First-principles data

r2SCAN run on MgLi₂Cl₄ (No. 74) finished: crystal density = 2.12 g/cc, energy above the convex hull of competing phases = -4 meV/atom, E_coh per atom = 3.55 eV per atom
r2SCAN run on wurtzite HgS finished: mean atomic volume = 26 Å³ per atom; vs measured: HgS (F-43m): volume = 25.05 Å³/atom (diffraction)
r²SCAN+U run on V₃Mn₂O₈ (No. 148) (remark: the magnetic order is undecided) finished: maximum local magnetic moment = 3.98 μ_B
r2SCAN run on CdPdCl6 (R3) finished: heat of formation = -0.9 eV per atom
PBE run on PdZr₃ (No. 223) finished: mean atomic volume = 21 Å³ per atom
r²SCAN+rVV10 run on SnSe (P63mc) finished: net magnetization = 0.0 Bohr magnetons per atom
HSE06 run on Cu₂CsP (No. 166) finished: heat of formation = -0.3 eV per atom
r2SCAN run on ordered Rb₀.₅Na₀.₅FeO₂ (No. 4) finished: theoretical VBM–CBM gap = 2.5 eV
r2SCAN run on Cr₂CuSe₃Cl (No. 46) finished: theoretical VBM–CBM gap = 0.5 eV
HSE06 run on AuAgS₂ (No. 131) finished: heat of formation = 0.0 eV per atom
r2SCAN run on TaCsSe₃ (No. 186) finished: mean atomic volume = 32 Å³ per atom
an optimally tuned hybrid (PBE-based, with a spin-orbit correction) run on InLu₂Rb₃O₆ (No. 12) finished: theoretical energy difference ΔE_g between the smallest direct and fundamental band gaps using the optimally tuned (OT) hybrid = 0.06 eV
PBE run on InRbO₂ (No. 122) finished: heat of formation = -1.5 eV per atom
r²SCAN+rVV10 run on MgCsP (No. 129) finished: crystal density = 3.67 g/cc, energy above the convex hull of competing phases = -156 meV/atom, E_coh per atom = 2.87 eV per atom
PBE force theorem, Monte Carlo run on Co₅Li (No. 12), transition: Curie finished: Curie temperature T_C from force-theorem exchange parameters = 1387 K
r2SCAN run on Ba₂MnO₅C (No. 7) finished: mean atomic volume = 15 Å³ per atom
r²SCAN+U run on Ti₂Tl₂F₉ (No. 1) finished: heat of formation = -3.1 eV per atom
r2SCAN run on CoLa₉ (No. 164) finished: maximum local magnetic moment = 1.60 μ_B, μ_0M_s = 0.05 T, absolute spin polarisation at the Fermi level = 12 %
r²SCAN+D3 run on H₆OSiF₂ (No. 146) finished: theoretical E_g (direct) = 5.70 eV
rev-vdW-DF2 run on AlTe (No. 194) finished: crystal density = 4.09 g/cc, energy above the convex hull of competing phases = -12 meV/atom
r2SCAN run on MgCuF₄ (No. 14) (remark: the magnetic order is undecided) finished: net magnetization = 0.2 Bohr magnetons per atom
r²SCAN+rVV10 run on AcNaSe₂ (No. 164) finished: crystal density = 5.47 g/cc, energy above the convex hull of competing phases = 83 meV/atom, E_coh per atom = 4.51 eV per atom
r2SCAN run on BPO₄ (No. 13) finished: heat of formation = -2.5 eV per atom
PBEsol run on BiPd₆Pm (No. 225) (remark: 4f moments left out) finished: net magnetization = 0.0 Bohr magnetons per atom